Computed values

DFT (r2SCAN) predicts that a neutral vacancy on the sulfur sublattice (VS) (site 1 of 4) in Cd5S4Se (R3m, rhombohedral) (supercell size: 30 atoms, reference: pure elements) has a ΔE_f of 3.13 eV. DFT (PBE) predicts that a (11-20) slab of CdHgSe2 (P3m1, trigonal) (6.6 Å thin film) has a surface energy of 0.18 J/m^2. DFT (PBE) gives a slab cut parallel to the (010) plane of ZrSi (≈8-Å-thick layer) a cell length a of 5.318 Å, a cell parameter along the b axis of 7.009 Å, an average distance from each atom to its closest neighbor of 2.557 Å and a height difference Δz between the highest and lowest atoms of 5.816 Å. AM05 gives a (010) slab of PdNiGeSi (P21/m, monoclinic) (5.2 Å thin film) (remark: doubtful: it includes the strain energy of another functional's geometry) a surface energy of 1.52 J/m^2. DFT (r2SCAN) gives arsenic incorporated on the silicon sublattice (AsSi) (next to 2 Si, 4 Ti and 2 Zr) in ZrTi3Si8 (Amm2, orthorhombic) (1 out of 24) a cell length a of 7.171 Å, a cell parameter along the b axis of 3.574 Å, a unit cell dimension c of 14.00 Å, a mean distance between the dopant and its 8 nearest neighbours of 2.655 Å and a ΔV/V (per-atom volumes) of 0.592 %. DFT (PBE) predicts that LaCuSb2 (P4/nmm, tetragonal) has a DOS within ~0.2 eV of E_F of 0.322 states/eV per atom. DFT (r2SCAN) gives a (010) slab of ZrTiSi4 (Amm2, orthorhombic) (9.0 Å thin film) a DOS within ~0.2 eV of E_F of 0.479 states/eV per atom. DFT (PBE) predicts that the (110) surface of RuCoAl2 (P4/mmm) (8.2 Å film) (remark: doubtful: it includes the strain energy of another functional's geometry) has a surface energy of 2.17 J/m^2. In experiments on TaS2 (P63/mmc), the work function is 5.6 eV. LDA+SOC predicts that a 2D form of TaS2 (R-3m, rhombohedral) (2L) has an electron work function of 5.38 eV. DFT (r2SCAN) gives a neutral arsenic-on-gallium antisite (AsGa) (site 2 of 6) in Ga6P5As (P3m1, trigonal) (36-atom supercell) a mean radial displacement of the defect's first coordination shell (positive outward) of 0.138 Å and a largest atomic shift in the host crystal of 0.139 Å. DFT (PBEsol) predicts that the (100) surface of CrSnO4 (Cmmm) (6.5 Å film) has an electron work function of 6.94 eV. hybrid DFT (HSE06) gives a slab cut parallel to the (001) plane of HfO2 (≈8-Å-thick layer) a calculated E_g^dir of 5.778 eV. When AlN (wurtzite, P63mc) is measured, the electron affinity is 1.9 eV (298 K). DFT (r2SCAN) gives the (10-10) surface of wurtzite AlN (P63mc) (13.5 Å film) an electron affinity χ of 2.56 eV. DFT (PBEsol) gives a (100) slab of MnZnF2Cl2 (Cmmm, orthorhombic) (10.2 Å thin film) an average distance from each atom to its closest neighbor of 2.139 Å, an extent of the slab's atomic coordinates along the surface normal of 9.048 Å and a minimum interatomic distance of 1.971 Å. r2SCAN+rVV10 gives the (100) surface of SrIn2Al2 (Imm2) (4.7 Å film) (remark: doubtful: it includes the strain energy of another functional's geometry) a surface energy of 0.83 J/m^2. DFT (r2SCAN) gives a (110) film of CoFe (about 8 Å thick, with Pt for the outermost Fe) a net magnetization of 1.80 Bohr magnetons per atom.